DFT results

TaNbWMo (P4mm) by optB88-vdW → volume per atom 16.9 A^3/atom
full-Heusler Co₂FeAl by SevenNet-l3i5 (machine-learned potential) (remark: without LO-TO splitting) → highest-frequency Γ mode without LO–TO splitting 278 cm-1
RbScTe₂ (R3̄m, #166), uniaxial [11̄00] strain of -1% by PBEsol → softest optical mode frequency at q = 0 (negative if unstable) 67.20 cm-1
Ca₂MnO₃ (Immm, #71) by BEEF-vdW → volume per atom 13.3 A^3/atom
SrPtF (R3̄m, #166) by r2SCAN (remark: without LO-TO splitting) → highest-frequency Γ mode without LO–TO splitting 287 cm-1
alpha-cadmium diphosphide by GW (G0W0@PBE) → computed band gap 2.02 eV; vs observed: CdP2 (phase not stated): band gap 2.02 eV
Zr₂As (I4/mmm, #139), at 4 GPa by r2SCAN → volume per atom 19.2 A^3/atom
Sr₂Ag₂S₂Se (C2/m, #12) by r2SCAN → relative permittivity ε_r (electronic contribution, averaged over directions) 6.121, orientationally averaged refractive index in the long-wavelength limit 2.474
Zr₃Ti₂Zn (P4/mmm, #123) by r2SCAN+D3(BJ)-ATM → mean density of states in a window of roughly ±0.2 eV centred on E_F 1.321 states/eV per atom
ZnZrO3 (R3c) by r2SCANh → computed band gap 5.28 eV
Ti₃ReNi₂ (P4/mmm, #123) by HSE06 → mean density of states in a window of roughly ±0.2 eV centred on E_F 0.704 states/eV per atom
ordered CaGe₂As₀.₅P₁.₅ (Pm, #6) by rVV10 → bulk modulus B_0 47 GPa
ordered Hg₀.₈Zn₀.₂S (I4̄m2, #119) by PET-OMAD-S (machine-learned potential) → volume per atom 24.0 A^3/atom
BaAuSn₃ (I4mm, #107) by PBEsol → ρλ product along [001] 81.74 10⁻¹⁶ Ω m²
trigonal selenium, at 4 GPa by r2SCAN+rVV10 → volume per atom 23.1 A^3/atom; vs observed: Se (P3121) at ambient pressure: volume 26.10 Å³/atom (diffraction)
Mg₂InHf₃Ir₆ (Immm, #71) by r2SCAN → formation enthalpy -0.84 eV atom⁻¹
ordered BeCd₀.₅Zn₀.₅O₂ (P3m1, #156) by MACE-MPA-0 (machine-learned potential) → formation enthalpy -1.88 eV atom⁻¹
YCoP₂ (I4̄m2, #119) by TM → mean density of states in a window of roughly ±0.2 eV centred on E_F 0.694 states/eV per atom, Fermi-surface average of v_F 3.347 10⁵ m/s
Al6NP2As3 (P3m1) by HSEsol → computed band gap 0.77 eV
AuF₂ (gold difluoride) (Cmce, #64) by BEEF-vdW (remark: doubtful: it relaxed to a cell whose proportions differ from the given one's by over 8%) → volume per atom 18.1 A^3/atom
ordered PbSe₀.₅S₁.₅ (Pm, #6) by PBEsol → formation enthalpy -0.27 eV atom⁻¹
B₃As₂Sb (I4̄m2, #119) by evGW0@r2SCAN → computed band gap 1.52 eV
AgCuGa₂O₄ (P6̄m2, #187) by r2SCAN-L → formation enthalpy -1.43 eV atom⁻¹
Y₂ZnIn (P4/mmm, #123) by WC → computed band gap 0.00 eV
Pt₂RhAl (P4/mmm, #123) by r2SCAN → formation enthalpy -0.66 eV atom⁻¹
Sn₂Ge₃C (P3m1, #156), under biaxial strain of -1.2% in the (101̄0) plane by MACE-MPA-0 (machine-learned potential) → volume per atom 22.4 A^3/atom
TaMoCN (R3m) by HSE06 → computed band gap 0.00 eV
ordered CdSiP₀.₅SbAs₀.₅ (C2, #5) by r2SCAN+SOC → reciprocal of the direction-averaged inverse hole effective mass 0.131 m_0, formation energy referenced to the C2 phases of Cd₂Si₂PAs₃ and Cd₂Si₂PSb₃ 24.16 meV atom⁻¹
VCrPt₄ (Pmmm, #47) by PBEsol → formation enthalpy -0.39 eV atom⁻¹
SrCa₂As₂ (P3̄m1, #164), at the lattice parameters of SrCa₂P₂ by r2SCAN → computed band gap 1.88 eV
ordered Cd₀.₃₇₅Hg₀.₆₂₅S₀.₇₅Se₀.₂₅ (P3m1, #156) by PET-OMat-S (machine-learned potential) → formation enthalpy -0.32 eV atom⁻¹
Co₃Ag₂Ru₃ (P3m1, #156) by r2SCAN (remark: not the ground state) → volume per atom 13.6 A^3/atom